Simulation summary

CdGeO₅Si (C2/c, No. 15) was studied in r²SCAN, where its mean atomic volume equals 10.6 Å3/atom.

Cl₆KRbSn (P3m1, No. 156) was studied in LDA, where its mean atomic volume equals 25.6 Å3/atom.

Within MACE-MPA-0 (machine-learned potential), Pb₂SeSn₂Te₃ (R3m, No. 160) (-1% biaxial strain in the (0001) plane) is found to have a mean atomic volume of 32.6 Å3/atom.

Br₈MgPb₂Zn (C2/m, No. 12) (-1.5% uniaxial strain along [010]) was studied in HSE06+D3(BJ), where its mean atomic volume equals 29.2 Å3/atom.

AgHg₃ (Cmmm, No. 65) was studied in r²SCAN, where its mean atomic volume equals 22.3 Å3/atom.

Within PET-OMat-S (machine-learned potential), V2Pd (Fd-3m) is found to have a mean atomic volume of 13.9 Å3/atom.

Within r²SCAN, scheelite-type zirconium germanate (-1.6% biaxial strain in the (100) plane) is found to have a mean atomic volume of 10.3 Å3/atom. In the lab, unstrained ZrGeO4 (I41/a) shows a volume of 10.41 Å³/atom (diffraction).

Within PBEsol, Au₄Bi₃Ge₄Sb (P3m1, No. 156) is found to have a mean atomic volume of 22.7 Å3/atom.

Within r²SCAN, LaPd2As2 (I4/mmm) is found to have a mean atomic volume of 19.6 Å3/atom.

Within r²SCAN, NbRu2 (Fd-3m) is found to have a mean atomic volume of 15.4 Å3/atom.

Within HSE06+D3(BJ), BiAsTe3 (Cm) is found to have a mean atomic volume of 29.8 Å3/atom.

Within PBEsol, Al₂GaInP₄ (Amm2, No. 38) is found to have a mean atomic volume of 21.5 Å3/atom.

Within r²SCAN, InNaSTe (Cc, No. 9) is found to have a mean atomic volume of 31.8 Å3/atom.

NiAu2Si (I4/mmm) was studied in r²SCAN, where its mean atomic volume equals 14.7 Å3/atom.

Within PBEsol, wolframite indium tantalate (P2/c, No. 13) is found to have a mean atomic volume of 12.1 Å3/atom. Experimentally, it has a volume of 11.98 Å³/atom (diffraction).

Within WC, Bi₂O₂Se (bismuth oxyselenide) (I4/mmm, No. 139) (+1.5% biaxial strain in the (110) plane) is found to have a mean atomic volume of 18.6 Å3/atom. In the lab, unstrained Bi2O2Se (I4/mmm) shows a volume of 18.49 Å³/atom (diffraction).

BiCu₂LaO₂Te₂ (P4mm, No. 99) was studied in r²SCAN, where its mean atomic volume equals 20.1 Å3/atom.

Within rMS-RPBEl, Mo₂PtTi₂ (I4/mmm, No. 139) is found to have a mean atomic volume of 15.6 Å3/atom.

VTi2SiC4 (P3m1) (-0.5% uniaxial strain along [11-20]) was studied in HSE06, where its mean atomic volume equals 11.8 Å3/atom.

Within CHGNet 0.3.0 (machine-learned potential), CrB-type yttrium monosilicide (Cmcm, No. 63) (-4.5% uniaxial strain along [010]) is found to have a mean atomic volume of 21.5 Å3/atom.

Within r²SCAN+D3(BJ)-ATM, HfSi2Ge3N8 (C2/m) is found to have a mean atomic volume of 9.9 Å3/atom.

Within PET-OMAD-S (machine-learned potential), S₄SeSn₄Sr (Imm2, No. 44) is found to have a mean atomic volume of 24.9 Å3/atom.

wurtzite-stannite CdCu₂Se₄Si (+2% uniaxial strain along [010]) was studied in HSE06, where its mean atomic volume equals 23.0 Å3/atom.

Nb₂Ru (I4/mmm, No. 139) was studied in BLYP, where its mean atomic volume equals 17.5 Å3/atom.

Within PBEsol, MoW3Ir2Cu2 (C222) is found to have a mean atomic volume of 14.1 Å3/atom.

Within r²SCAN, B₇N₄P₃ (I-4m2, No. 119) (at 3 GPa) is found to have a mean atomic volume of 8.1 Å3/atom.

BiO₃Y (R-3, No. 148) was studied in HSE06+D3(BJ), where its mean atomic volume equals 14.8 Å3/atom.

Within r²SCAN+D3(BJ)-ATM, Mo₃Nb₅ (P4/mmm, No. 123) (+1% biaxial strain in the (100) plane) is found to have a mean atomic volume of 17.1 Å3/atom.

Mg4Pt3AuGa2 (C2) (+3% biaxial strain in the (001) plane) was studied in r²SCAN, where its mean atomic volume equals 18.3 Å3/atom.

Within HSE06, Be2Pb2PAs3 (C2) is found to have a mean atomic volume of 22.5 Å3/atom.

Within PBEsol, Nb4Pt (I4/m) is found to have a mean atomic volume of 17.0 Å3/atom.

GeHInSr (P3m1, No. 156) was studied in HSE06, where its mean atomic volume equals 22.0 Å3/atom.